With rev-vdW-DF2, we obtain for the (010) Fe3CoPdNi surface (Amm2, orthorhombic) (t_film = 7.3 Å) a calculated band gap of 0.00 eV. Calculations on the (110) KInS2 surface (I-42d, tetragonal) (t_film = 5.1 Å) with HSE06@PBE yield a calculated band gap of 3.80 eV. With HSE, we obtain for Sc4AlInN6 (C2/m, monoclinic) a calculated band gap of 2.06 eV. Calculations on an ultrathin sheet of GaSe (P-6m2, hexagonal) (3-layer-thick film) with PBE+D3(BJ) yield a calculated band gap of 1.25 eV. Measurements on GaSe (two tetralayers, P-6m2) find a band gap of 3.0 eV (few layers, film, 2 layers, 77 K, STS). Calculations on a sheet of In2GaSe3 (P1) (2 layers) with r2SCAN+D3(BJ) yield a calculated band gap of 1.65 eV. With PW91, we obtain for the (110) ZnO surface (F-43m, cubic) (t_film = 11.5 Å) a calculated band gap of 1.10 eV. As measured, bulk ZnO (zinc blende, F-43m) has a band gap of 3.27 eV. Calculations on the (11-20) wurtzite CdS surface (P63mc, hexagonal) (t_film = 4.1 Å) with HSE06@PBE yield a calculated band gap of 3.29 eV. In the lab, bulk CdS (P63mc) shows a band gap of 2.42 eV. Calculations on InAlN2 (P3m1, trigonal) with PBE0@PBE yield a calculated band gap of 2.54 eV. As measured, Al0.5In0.5N (alloy, wurtzite, P63mc) has an optical gap of 2.56 eV (film, sputtered on sapphire, degenerate n-type 10^20-10^21 cm-3, Burstein-Moss shifted). Calculations on the (10-10) surface of InGaS3 (R32) (5.5 Å film) with vdW-DF-cx yield a calculated band gap of 1.97 eV. As measured, bulk InGaS3 (P61) has a band gap of 2.73 eV (imaging spectroscopic ellipsometry). Calculations on an ultrathin sheet of 1T-CrTe2 (4-layer-thick film) with vdW-DF yield a calculated band gap of 0.00 eV. With HSE06@PBE, we obtain for the (010) surface of SnGeTe2 (Cm) (8.6 Å film) a calculated band gap of 0.81 eV. Calculations on the (001) B1 AlN surface (t_film = 6.1 Å) with PBE0@PBE yield a calculated band gap of 5.03 eV. As measured, bulk AlN (P63mc) has a band gap of 6.1 eV (direct). With GGA-PBEsol, we obtain for an ultrathin sheet of GaScO3 (P3m1, trigonal) (4-layer-thick film) a calculated band gap of 0.00 eV. With optB88-vdW, we obtain for the (010) HfTaSi surface (Pnma, orthorhombic) (t_film = 7.2 Å) a calculated band gap of 0.00 eV. With r²SCAN, we obtain for InGaO3 (R32, rhombohedral) a calculated band gap of 2.30 eV. In experiments on InGaO3 (β-Ga2O3 type, C2/m), the band gap is 3.3 eV (approximate). With r²SCAN, we obtain for Ta3NbW2C6 (P-62m, hexagonal) a calculated band gap of 0.00 eV. With PBEsol+D3, we obtain for Li4Cl3F (Pm-3m, cubic) a calculated band gap of 5.93 eV. Calculations on Pb4Se3S (Pm-3m, cubic) with B3PW91 yield a calculated band gap of 1.17 eV. Calculations on the (110) B1 CaO surface (t_film = 3.4 Å) with PBE+D3(BJ) yield a calculated band gap of 2.31 eV. As measured, bulk CaO (rock-salt, Fm-3m) has a band gap of 7.09 eV. With r²SCAN, we obtain for an ultrathin sheet of Hf3ZrS2Se4Te2 a calculated band gap of 0.43 eV. Calculations on the (11-20) Mg3SSeTe surface (P3m1, trigonal) (t_film = 8.6 Å) with PBE0@PBE yield a calculated band gap of 3.77 eV. With vdW-DF, we obtain for LiFe2ZnAs2 (Pmma) a calculated band gap of 0.00 eV. Calculations on MgSn2O3 (P21/m, monoclinic) with HSE06@PBE yield a calculated band gap of 1.92 eV. Calculations on Hf2ZrSe3Te3 (Cm, monoclinic) with GGA-PBE yield a calculated band gap of 0.00 eV. With GGA-PBE, we obtain for Hf2ZrTiO8 (I-4, tetragonal) a calculated band gap of 3.33 eV. Calculations on an ultrathin sheet of GeSSe (P2/m, monoclinic) (2-layer-thick film) with r²SCAN (remark: doubtful: the gap is so narrow that the bands may be crossed or inverted) yield a calculated band gap of 0.11 eV. Calculations on an ultrathin sheet of HfVS4 (P2/m, monoclinic) (1L nanosheet) with PBE+D3(BJ) yield a calculated band gap of 0.00 eV. With HSE06@PBE, we obtain for a sheet of YCl3 (C2/m) (1 layer) a calculated band gap of 6.62 eV. With WC, we obtain for the (110) Au surface (Im-3m, cubic) (t_film = 11.5 Å) a calculated band gap of 0.00 eV. Measurements on bulk Au (Fm-3m) find a band gap of 0 eV (a metal, no gap). With GGA-PBEsol, we obtain for HfZr3Si2N8 (Pm, monoclinic) a calculated band gap of 1.74 eV. Calculations on the (11-20) delafossite CuInO2 surface (R-3m, rhombohedral) (t_film = 6.7 Å) with HSE06+D3(BJ) yield a calculated band gap of 1.44 eV. With rev-vdW-DF2, we obtain for O1-NiO2 (P-3m1, trigonal) a calculated band gap of 0.73 eV.